First-principles data

When full-Heusler CrRu2Al is calculated with SCAN (remark: not the ground state), the net moment is 0.28 μB per atom.
We ran MACE-MPA-0 (machine-learned potential) on MnFe2Ni3 intermetallic (#123) (-1% biaxial strain in the (001) plane) and found that its volume is 11.4 Å³ per atom.
We ran PBEsol on Cu (Fm-3m) and found that its elastic constant C44 is 89.29 GPa, its Poisson's ratio (Hill average) is 0.343, its longitudinal speed of sound in a polycrystal is 5.109 km/s, its transverse speed of sound in a polycrystal is 2.501 km/s and its elastic Debye temperature is 370.0 K. In experiments on it, the C44 is 75.3 GPa (fcc), the Poisson's ratio is 0.33 (polycrystal, cast), the longitudinal speed of sound is 4759 m/s (annealed), the transverse speed of sound is 2270 m/s (298 K, rolled) and the Debye temperature is 343 K (low-temperature value).
We ran PBEsol on InGaPSb (#6) and found that its shortest distance from Sb to its first shell of neighbours is 2.601 Å and its longest distance from Sb to its first shell of neighbours is 2.767 Å.
When IrPdGeSi (#6) (+1.2% biaxial strain in the (100) plane) is calculated with LDA, the volume is 14.9 Å³ per atom.
We ran LDA on CsGaF4 (I-4m2) and found that its elastic Debye temperature is 203.1 K.
We ran PBEsol on Mn3FeNi4 intermetallic (#123) (+2% biaxial strain in the (001) plane) and found that its net moment is 2.05 μB per atom.
We ran PBEsol on HfTiO4 (I-4m2) (at 2.5 GPa) (remark: without LO-TO splitting) and found that its top optical phonon is 697 cm⁻¹.
We ran SevenNet-l3i5 (machine-learned potential) on Mn2Pd3Ag3 (I4mm) (remark: without LO-TO splitting) and found that its top optical phonon is 210 cm⁻¹.
When Cu2InAlO4 (copper indium aluminum oxide) (#164) (+2.4% uniaxial strain along [1-100]) is calculated with MACE-MPA-0+D3(BJ) (machine-learned potential), the lowest optical phonon at the zone centre (negative if imaginary) is 44.72 cm⁻¹.
We ran r²SCAN on altaite (PbTe) and found that its volume is 34.7 Å³ per atom. Experiment gives PbTe (Fm-3m) a volume of 33.61 Å³/atom (298 K, diffraction).
We ran r²SCAN on W3NbGeSi7 (#8) and found that its mean distance from the Nb site to its 10 nearest neighbours is 2.677 Å.
We ran PET-OMat-S (machine-learned potential) on Ga4PBiSb2 (I-4) and found that its elastic constant C44 is 37.29 GPa, its Poisson's ratio (Hill average) is 0.241, its longitudinal speed of sound in a polycrystal is 3.903 km/s, its transverse speed of sound in a polycrystal is 2.281 km/s and its elastic Debye temperature is 247.3 K.
When NbWS3Se (#156) is calculated with PBE+D3(BJ), the density of states within about 0.2 eV of the Fermi level is 0.450 states/eV per atom, the Drude plasma energy (mean over directions) is 2.317 eV, the Drude plasma energy (in the basal plane) is 2.716 eV, the Drude plasma energy (along c) is 1.165 eV, the resistivity times mean free path, ρλ (mean over directions) is 27.43 10⁻¹⁶ Ω m² and the resistivity times mean free path, ρλ (in the basal plane) is 19.70 10⁻¹⁶ Ω m².
When TlBiSe2 (R-3m) is calculated with PET-OMat-S (machine-learned potential), the volume is 30.7 Å³ per atom.
When Cd2TeSe (#115) (-2.4% biaxial strain in the (110) plane) is calculated with PET-OMat-S (machine-learned potential), the volume is 32.5 Å³ per atom.
We ran PBEsol on TaNbO5 (C2/m) (at 3 GPa) and found that its lattice constant a is 7.635 Å, its lattice constant b is 7.683 Å, its lattice constant c is 6.776 Å, its density is 6.183 g/cm³, its mean distance to the nearest neighbour is 1.916 Å and its shortest distance from O to its first shell of neighbours is 1.880 Å.
We ran PET-OMat-S (machine-learned potential) on GeSiCSn (Pmm2) and found that its volume is 18.8 Å³ per atom.
We ran PBE on Co2SbAsS2 (#4) and found that its lattice constant a is 5.716 Å, its lattice constant b is 5.720 Å, its lattice constant c is 5.726 Å, its density is 6.718 g/cm³, its mean distance to the nearest neighbour is 2.335 Å and its β of the conventional cell is 90.86 °.
We ran PBEsol on WC-type MoP and found that its volume is 14.1 Å³ per atom. In the lab, it shows a volume of 14.35 Å³/atom (diffraction).
When NiCu4 intermetallic (#166) (+1.2% uniaxial strain along [0001]) is calculated with PET-OMat-S (machine-learned potential), the energy relative to the unstrained cell is 1.125 meV/atom and the uniaxial stress, positive in tension is 2.609 GPa.
When SnGeS3Se (#156) is calculated with PBE+D3(BJ), the energy of formation is -0.37 eV per atom.
When orthorhombic SiS2 is calculated with PET-OMAD-S+D3(BJ) (machine-learned potential), the energy of formation is -0.76 eV per atom. When it is measured, the formation enthalpy is -250.6 kJ/mol (298 K).
We ran PBE on Na4ZrCO6 (#5) (-1.5% biaxial strain in the (010) plane) and found that its calculated band gap is 3.55 eV.
When PdCl2 (palladium chloride) (#12) is calculated with rev-vdW-DF2, the lowest optical phonon at the zone centre (negative if imaginary) is 52.53 cm⁻¹.
When YLaAl2O6 (yttrium lanthanum aluminum oxide) (#14) is calculated with HSE06@PBE, the calculated smallest direct gap is 5.032 eV.
We ran HSE06 on HfSn3O8 (hafnium tin oxide) (#65) and found that its calculated band gap is 3.60 eV.
We ran PBEsol on MoIn4 intermetallic (#71) (at 2 GPa) and found that its calculated band gap is 0.00 eV.
We ran WC on a sheet of LiGaSSe (on the lattice of InGaSSe) and found that its calculated band gap is 0.16 eV.
When In3GaN4 (Pm) is calculated with PBEsol, the shear modulus (Hill average) is 61.79 GPa, the Young's modulus (Hill average) is 162.2 GPa, the Poisson's ratio (Hill average) is 0.313, the Vickers hardness (empirical estimate) is 9.330 GPa, the longitudinal speed of sound in a polycrystal is 5.782 km/s and the transverse speed of sound in a polycrystal is 3.017 km/s.
We ran revPBE on L12 PtFe3 (Pm-3m) and found that its density of states within about 0.2 eV of the Fermi level is 1.109 states/eV per atom, its mean Fermi velocity is 3.074 10⁵ m/s, its spin polarisation near the Fermi level is -70.16 % and its largest spin moment on one atom is 2.841 μB. Experiment gives it an ordered moment of 2.7 μB (for Fe).
We ran PBEsol on Sn3SiC4 (#215) and found that its calculated smallest direct gap is 1.723 eV.